zircon-type holmium vanadate
functional: r2SCANh
ΔE_f: -3.33 eV/atom

rutile ferrous fluoride
functional: optB88-vdW
c33: 167 GPa
c44: 33.3 GPa
c66: 74.7 GPa
experimental value: C33 184 GPa (1.5 K)

CsInTe2 (C2/c), at the r2SCAN+rVV10 geometry
functional: PBE0
theoretical minimum direct band gap: 2.98 eV

columbite manganese(II) niobate, after r2SCAN+U structural relaxation
functional: HSE06
remark: on the structure from r²SCAN+U
high-frequency relative permittivity: 4.83

alunite (KAl3(SO4)2(OH)6)
functional: PBE0
volume per atom: 9.5 Å^3/atom
experimental value: volume 9.32 Å³/atom (diffraction)

double hexagonal close-packed lanthanum metal
functional: r2SCAN+rVV10
La spin moment: 0.00 μB

beryllonite (sodium beryllium phosphate)
functional: revPBE+D3
static dielectric constant: 6.3

BaIrO3 (Pm-3m)
functional: revPBE
ΔE_f: -1.30 eV/atom

cuprostibite (dicopper antimonide)
functional: r2SCANh
a-axis length: 3.984 Å
lattice constant c: 6.103 Å
experimental value: a = 3.99, c = 6.09 Å (Cu2Sb type)

Y3Sc2Al3O12 (yttrium scandium aluminium garnet) (Ia-3d)
functional: LAK
volume per atom: 12.0 Å^3/atom
experimental value: volume 11.55 Å³/atom (diffraction)

Tl3TaS4 (I-43m)
functional: BLYP
a-axis length: 8.102 Å
experimental value: a = 7.67 Å (diffraction)

Bi3(TeO6)(BO3) (P63)
functional: HSEsol
theoretical E_gap: 3.98 eV

Ca2Fe2O5 (Pnma)
functional: B3LYP
volume per atom: 12.7 Å^3/atom
experimental value: volume 12.40 Å³/atom (diffraction)

spinel disodium molybdate
functional: r2SCAN+D4
theoretical minimum direct band gap: 4.89 eV
experimental value: optical gap 4.57 eV (absorption edge from [F(R)hv]^2 plot, UV-Vis diffuse reflectance)

Sr2YNbO6 (strontium yttrium niobate) (P21/c)
functional: B3LYP
high-frequency relative permittivity: 3.99

Nowotny chimney-ladder Mn15Si26
functional: rVV10
Mn spin moment: 0.08 μB

trirutile cobalt(II) antimonate
functional: BLYP
ΔE_f: -1.19 eV/atom

hafnium indium carbide MAX phase (P63/mmc)
functional: RPBE
ΔE_f: -0.67 eV/atom

Bi2CdS4 (C2/m), at the r2SCAN+rVV10 geometry
functional: G0W0 from r2SCAN, plus r2SCAN's shift by spin-orbit coupling
theoretical minimum direct band gap: 1.74 eV

chalcopyrite cadmium tin diphosphide (I-42d)
functional: r2SCAN
high-frequency relative permittivity: 10.7
experimental value: electronic permittivity 10 (chalcopyrite)

cubic double perovskite barium zinc tungstate
functional: PBEsol
volume per atom: 13.2 Å^3/atom
experimental value: volume 13.37 Å³/atom (diffraction)

Ba2BiInSe5 (Cmc21)
functional: B3LYP
theoretical minimum direct band gap: 2.37 eV

FeGe(OH)6 (P1)
functional: optB88-vdW
ΔE_f: -1.21 eV/atom

perovskite KMgF3 (Pm-3m)
functional: PBE+D3
volume per atom: 13.0 Å^3/atom
experimental value: volume 12.70 Å³/atom (diffraction)

B2 TmAu
functional: r2SCAN+rVV10
volume per atom: 21.5 Å^3/atom
experimental value: volume 21.80 Å³/atom (diffraction)

BiCdO2Cl (P21/m), at the r2SCAN+rVV10 geometry
functional: B3LYP
remark: it relaxed far from the starting structure
theoretical E_gap: 4.56 eV

TlCuSe2 (I-42d)
functional: r2SCAN+rVV10, corrected for spin-orbit coupling
ΔE_f: -0.27 eV/atom
experimental value: formation enthalpy -97.91 kJ/mol (298 K, EMF with Cu4RbCl3I2 solid electrolyte)

green phase BaTm2CuO5
functional: PBE0
volume per atom: 13.2 Å^3/atom
experimental value: volume 13.28 Å³/atom (diffraction)

PtCu3 (Pm-3m)
functional: r2SCAN+D4
volume per atom: 12.4 Å^3/atom

tetragonal CsPb2Br5
functional: revTPSS
volume per atom: 35.5 Å^3/atom

ScCl3 (R-3)
functional: revPBE+D3
volume per atom: 25.2 Å^3/atom
experimental value: volume 26.11 Å³/atom (293 K, diffraction)

NaCl (table salt), geometry: r2SCAN
functional: PBEsol
remark: on the structure from r²SCAN, of the electrons alone, at long wavelengths
refractive index n: 1.60
birefringence: 0.000
experimental value: refractive index 1.5443 (visible light)